Calculated properties

We ran MPB, on r2SCAN+rVV10 with the gap of HSE06 on Cs2Se3Si (C2/m) and found that its shortest anomalous-dispersion wavelength λ_min of a waveguide is 804 nm.
We ran r²SCAN on CaO7Ti2Zr (P-1) and found that its density is 4.44 g/cm^3, its E_compound − E_competing phases is -6 meV/atom and its cohesive energy per atom is 6.87 eV/atom.
When Sr5Nb3O13 (P63/m) is calculated with r²SCAN, the lowest optical phonon frequency is -23 1/cm.
We ran r²SCAN on Fe2Ga3Mn4 (I4/mmm) and found that its magnetization M is 0.00 Bohr magnetons per atom.
We ran r2SCAN+rVV10 on HgInGa3As4S (R3m) and found that its compression modulus is 68 GPa.
We ran r2SCAN, of the electrons alone, at long wavelengths on Li2O6TeZr (R3) and found that its optical birefringence is 0.041 and its optical index n is 1.992.
When Fe3Co4Ga (R-3m) is calculated with r²SCAN, the maximum on-site magnetic moment is 3.06 μB, the spontaneous magnetization is 1.91 T, the spin polarization ratio at the Fermi energy (absolute value) is 100 % and the energy of the lowest non-ferromagnetic order relative to the ferromagnetic state is 85 meV per magnetic atom.
When ordered ZnGe0.5Si0.5N2 (P21) is calculated with a photodiode's simulation (drift-diffusion, with HSE06's gap and AMSET on r2SCAN's bands) (remark: for evenly absorbed light, since the calculation absorbs none), the photodiode cut-off frequency is 28.69 GHz and the saturation photocurrent density is 9837.1 A/cm².
We ran Boltzmann equation in r2SCAN, with La's mass set to 30 on La2PSi (Cmcm) (temperature: 600, mass of: La, mass: 30.0) (remark: without scattering by electrons; metallic, and in good metals electrons carry most of the heat; the lattice part leaves out scattering by electrons, so may be too high) and found that its r2SCAN Boltzmann-transport lattice thermal conductivity κ_lat at 600 K, averaged over x, y and z, with the mass of one element artificially changed is 8.00 W/(m K), its lattice thermal conductivity along the most conductive direction at 600 K (BTE, r2SCAN, atomic mass of one element changed) is 10.71 W/(m K), its κ_lat along the lowest-conductivity axis (T = 600 K, BTE, r²SCAN, mass of one atomic species changed) is 2.89 W/(m K), its r2SCAN-BTE phonon thermal conductivity anisotropy factor (highest/lowest direction) at 600 K after changing the atomic mass of one element is 3.71, its isotopically pure average lattice thermal conductivity at 600 K (r2SCAN, BTE, one element's mass changed) is 8.02 W/(m K) and its a-axis lattice thermal conductivity κ_lat at 600 K with mass substitution on one element (r2SCAN, phonon BTE) is 10.71 W/(m K).
We ran anisotropic Eliashberg theory in r2SCAN on Sc4Pd2In5 (P2/m) and found that its anisotropic Migdal–Eliashberg critical temperature T_c (r²SCAN, SOC-corrected where applicable) is 1.7 K.
We ran phonons alone in r2SCAN, at 300 K on LiZr2Rh3 (P4/mmm) (spin-orbit: if heavy) and found that its resistivity due to phonon scattering at 300 K, calculated with the r2SCAN functional and any correction for spin-orbit interaction is 14.12 μΩ cm and its electron mean free path λ at 300 K (r2SCAN, with any SOC correction) is 16.7 nm.
When Ni2Te3O8 (C2/c) is calculated with Boltzmann equation in r2SCAN+U (remark: without scattering by spins), the κ_lat anisotropy ratio (max/min) at 300 K from BTE calculations using r2SCAN with a Hubbard U correction is 1.28, the smallest principal value of the r2SCAN+U lattice thermal conductivity tensor at 300 K is 3.34 W/(m K) and the r2SCAN+U BTE lattice thermal conductivity κ_lat at 300 K, averaged over x, y and z is 3.68 W/(m K).
When the (20-1) surface of Hf3ZrN2 (Pm) is calculated with r²SCAN, the surface energy is 2.06 J/m2.
When the (11-20) surface of Mg3HgTe4 (R3m) is calculated with r2SCAN+rVV10, the ionisation energy is 5.62 eV.
We ran HSE06+D3 on hexagonal GaTe (P63/mmc) and found that its volume per atom is 28.8 A^3/atom. When GaTe (C2/m) is measured, the volume is 29.94 Å³/atom (diffraction).
When O8SiZr3 (I-42m) is calculated with PBE0, of the electrons alone, at long wavelengths, the optical birefringence is 0.059 and the optical index n is 2.080.